DFT results

When L12 MnPt3 (space group Pm-3m) is calculated with PBEsol+SOC, the net magnetic moment μ is 1.04 μB per atom. Measurements on MnPt3 (Pm-3m) find a saturation moment per atom of 1.01 μB.
We ran DFT-LDA on L10 MnPd (space group P4/mmm) (+1% uniaxial strain along [001]) and found that its net magnetic moment μ is 0.00 μB per atom.
When tetragonal FeRh2In (space group P4/mmm) (-3% uniaxial strain along [100]) is calculated with AM05, the net magnetic moment μ is 1.07 μB per atom.
We ran r²SCAN on tetragonal ZrTiCo6Al4 (space group I4/mmm) and found that its net magnetic moment μ is 0.25 μB per atom.
When cubic MnTiF6 (space group Fm-3m) (+2% uniaxial strain along [111]) is calculated with DD-RSH-CAM, the net magnetic moment μ is 0.62 μB per atom.
We ran GGA-PBEsol on CsCl-type CoSi (space group Pm-3m) (+4.5% shear strain between [001] and [110]) and found that its net magnetic moment μ is 0.24 μB per atom.
When tetragonal Rh3Cu2In (space group P4/mmm) (on the lattice of Rh3Zn2In) is calculated with DFT-LDA, the net magnetic moment μ is 0.20 μB per atom.
We ran MGGAC on orthorhombic Pd2Co5NiGe4 (space group Fmm2) and found that its net magnetic moment μ is 0.42 μB per atom.
When TiCoAl2 (space group P4/mmm) is calculated with HSE, the net magnetic moment μ is 0.41 μB per atom.
When orthorhombic TaIrRhNi (space group Pmmm) (on the lattice of HfIrRhNi) is calculated with HSE, the net magnetic moment μ is 0.21 μB per atom.
We ran HSE on rhombohedral MnHfBr6 (space group R-3) (on the lattice of MnPtBr6) and found that its net magnetic moment μ is 0.00 μB per atom.
When Co2PdPt5 (space group I4/mmm) (+2.4% uniaxial strain along [001]) is calculated with PBEsol+SOC, the net magnetic moment μ is 0.71 μB per atom.